Simulation summary

Compound, Symmetry, Case, Theory, Remark, Calculated minimum vertical band gap [eV], experimental value
Rb2K2Sr3CaBi4, Fmm2, on the lattice of Rb2K2Sr3CaSb4, HSE06, -, 1.407, -
BaSe3, P4/mbm, -, PBE0, -, 2.401, "BaSe3 (P-421m): smallest direct gap = 1.7 eV (powder, optical absorption edge)"
Cs2BiOF5, I4mm, constrained to the Cs2SbOF5 lattice, GW (G0W0 from HSE06), -, 5.689, -
CaCdPH, P63mc, -, evGW0@PBEsol, -, 2.398, -
BaBi2O4, C2/m, -, TASK, -, 3.942, -
GaPbO3, P-31m, constrained to the AlPbO3 lattice, HSE06, -, 1.543, -
ordered Cs1.5Rb0.5Te, P-4m2, -, r2SCAN0, -, 3.359, -
LiSeSbS, Pm, +1.5% shear strain between [001] and [010], HSE06, "doubtful: the k-points may have missed a band edge, or a crossing of bands", 0.230, -
In3Ga2AlSb6, P-4m2, -, TPSS, doubtful: the gap is so narrow that the bands may be crossed or inverted, 0.035, -
La2Zn2PSbO2, P4mm, -1.5% [100] uniaxial strain, sX-LDA, -, 0.595, -
MgHfSiO5, Cc, -, PBEsol, -, 4.481, -
CdPb3S3Se, R3m, -, SCAN0, -, 1.790, -
GaPbIO6, P312, -, GW (G0W0 from HSE06), -, 4.837, -
Rb2LiIrBr6, P-3m1, -2.4% biaxial strain in the (11-20) plane, r²SCAN, -, 1.946, -
ordered Mg0.2Cd0.2Zn0.6S, R3m, -, DSH, -, 3.442, -
CsYHgF6, P312, "+2% [0001] uniaxial strain, lateral dimensions fixed", HSE06, -, 5.424, -